DFT results

DFT (LDA) gives WC-type NbN (+2.25% (0001) biaxial strain, out-of-plane dimension fixed) (remark: without LO-TO splitting) a highest Γ-point phonon frequency of 526 1/cm.

Measurements on GaSb (P63mc) find a band gap of 0.84 eV (nanostructure, monochromated valence EELS onset). DFT-PBEsol predicts that wurtzite GaSb [P6₃mc, #186] (at a pressure of 2 GPa) (remark: doubtful: the gap is so narrow that the bands may be crossed or inverted) has a computed band gap Eg of 0.14 eV.